crystal  space group  system  theory  remark  result  expt.
Ni₂BaP₂  I4/mmm  -1% biaxial strain in the (001) plane  PBEsol+SOC  -  D(E) averaged from about 0.2 eV below to about 0.2 eV above E_F 0.749 states/eV per atom  -
Tl₆SiGeF₁₄  Cmmm  at 4.5 GPa  revPBE  -  m_h* (harmonic average over directions) 1.085 m_0  -
TaNiO₄  Cmmm  -  DFT (PBE)  -  magnetic moment 0.19 μB per atom  -
ordered WS₀.₅Se₁.₅  P3m1  -1.2% biaxial strain in the (0001) plane  GFN1-xTB (tight binding)  doubtful: it relaxed to a cell whose proportions differ from the given one's by over 8%  theoretical smallest direct gap 1.859 eV  -
Al₆P₅As  P3m1  -  DFT (PBEsol)  -  theoretical bandgap energy 1.15 eV  -
NiCrSe₂  P3̄m1  at 5 GPa  DFT (PBEsol)  -  theoretical bandgap energy 0.00 eV  -
Sc2Ge2Te5  P-3m1  at 6 GPa  rev-vdW-DF2  -  dilatation ΔV/V -10.92 %  -
HfZr2TiSi4  Pmm2  at 6 GPa  r2SCAN meta-GGA  -  theoretical bandgap energy 0.00 eV  -
Fe2Co3Pt  Cmmm  +1.6% biaxial strain in the (100) plane  DFT (PBEsol)  -  length of lattice vector a 4.059 Å; unit-cell edge length b 12.36 Å; c-axis length 2.848 Å; density ρ 11.24 g/cm^3; average nearest-neighbor distance 2.442 Å; shortest bond length from Pt to its first coordination sphere 2.479 Å  -
Ag₁₃Mg₃  P4mm  -  revPBE+D3(BJ)  -  D(E) averaged from about 0.4 eV below to about 0.4 eV above E_F 0.261 states/eV per atom  -
zinc-blende ZnS  F4̄3m  -0.5% biaxial strain in the (001) plane  CHGNet 0.3.0 (machine-learned potential)  without LO-TO splitting  ω_max(Γ) 250 1/cm  unstrained ZnS (F-43m): highest zone-centre phonon = 277 cm⁻¹ (Raman scattering at room temperature)
SnGaCuAg₅  Pmm2  -  DFT (PBE)  -  longest Ag–neighbour distance in the first coordination sphere 3.148 Å  -
Hf₅B₄N  R3̄m  -  r2SCAN meta-GGA  -  D(E) averaged from about 0.2 eV below to about 0.2 eV above E_F 0.354 states/eV per atom  -
TlCuSnN2  P-4m2  -  HSE06 hybrid DFT  -  theoretical bandgap energy 0.00 eV  -
spinel Lu₂MgS₄  -  started as Fd-3m  DFT (PBEsol)  -  volume 22.9 Å3/atom  volume = 23.44 Å³/atom (diffraction)
rock-salt AgCl  Fm3̄m  started as rocksalt  DFT (PBE)  -  formation energy -0.45 eV per atom  formation enthalpy = -127.1 kJ/mol (chlorargyrite, 298.15 K)
matlockite-type LaOI  -  -  DFT (PBE)  without LO-TO splitting  ω_max(Γ) 459 1/cm  -
HgFe₃C  Pm3̄m  -  DFT-LDA  -  magnetic moment 0.83 μB per atom  -
Nb2W3C2N3  P-6m2  -  MACE-MPA-0 (machine-learned potential)  -  elastic constant C44 76.26 GPa; VRH Poisson's ratio 0.344; longitudinal wave velocity of the polycrystalline aggregate 6.099 km/s; shear sound speed (polycrystalline) 2.974 km/s; Debye temperature derived from elastic moduli 455.1 K  -
VNbN2  P-6m2  +3% biaxial strain in the (11-20) plane, other dimensions held  PET-OMat-S (machine-learned potential)  -  strain energy E_s 35.56 meV per atom; mean in-plane normal stress in the tension-positive convention 17.66 GPa  -
In6SbBi  P-6m2  -  DFT-LDA  doubtful  D(E) averaged from about 0.2 eV below to about 0.2 eV above E_F 0.547 states/eV per atom  -
Nb₃HfO₈  Immm  -  BLYP  -  theoretical bandgap energy 0.00 eV  -
layered perovskite MoSr₂O₄  I4/mmm  -2.4% uniaxial strain along [100]  DFT (PBEsol)  -  D(E) averaged from about 0.2 eV below to about 0.2 eV above E_F 0.311 states/eV per atom; strain energy E_s 8.173 meV per atom; σ_uniaxial (tensile > 0) -7.995 GPa  -
B1 MgO  -  -1.5% biaxial strain in the (111) plane  DFT (PBE)  -  strain energy E_s 5.424 meV per atom; mean in-plane normal stress in the tension-positive convention -6.065 GPa  -
NbZrN₂  P3m1  -  LAK  -  D(E) averaged from about 0.4 eV below to about 0.4 eV above E_F 0.391 states/eV per atom  -
HfMg₂GeO₆  R3  -  SevenNet-0 (machine-learned potential)  -  bulk modulus 147 GPa  -
hexagonal ZnLiSb  -  at 1.5 GPa  r2SCAN meta-GGA  doubtful  effective mass of electrons 0.14 m_0  -
Sn₂CSi₅  Cmm2  -1.5% uniaxial strain along [010]  DFT (PBEsol)  -  theoretical bandgap energy 0.00 eV  -
Ge3Si3N8  P-6  -1.5% uniaxial strain along [1-100]  DFT (PBE)  -  theoretical bandgap energy 3.18 eV  -
tetragonal Ta₅Si₃  -  +1% biaxial strain in the (001) plane  DFT-LDA  -  D(E) averaged from about 0.4 eV below to about 0.4 eV above E_F 0.367 states/eV per atom; strain energy E_s 4.221 meV per atom; mean in-plane normal stress in the tension-positive convention 4.362 GPa  -
ordered Zr₀.₅Hf₀.₅N  P4/mmm  -  DFT (PBE)  -  formation energy -1.75 eV per atom  -
Ni₆CoPt  P4/mmm  -  r2SCAN meta-GGA  doubtful: it includes the strain energy of another functional's geometry  formation energy -0.04 eV per atom  -